DFT (PBEsol) predicts that monoclinic In6AsP2Sb3 [C2/m, #12] has a volume of 24.2 Å³ per atom.

SevenNet-0 (machine-learned potential) gives orthorhombic Lu2InF7 [Cmmm, #65] a volume of 16.6 Å³ per atom.

DFT-LDA predicts that Cd2HgS2Te [Imm2] has a volume of 27.3 Å³ per atom.

HSE06 hybrid DFT gives trigonal Ta3C2 [P-3m1, #164] a volume of 12.7 Å³ per atom.

HSE06+D3(BJ) predicts that rhombohedral Bi2Se2Te [R3m, #160] has a volume of 28.8 Å³ per atom. When Bi2Se2Te (R-3m) is measured, the volume is 29.43 Å³/atom (diffraction).

vdW-DF-C09 gives orthorhombic Cu2PtNi [Pmmm, #47] a volume of 12.2 Å³ per atom.

r2SCAN-L gives triclinic Ag2InGaTeSe3 [P1, #1] a volume of 28.2 Å³ per atom.

r2SCAN+SOC predicts that monoclinic PtAu3 [C2/m, #12] has a volume of 16.8 Å³ per atom.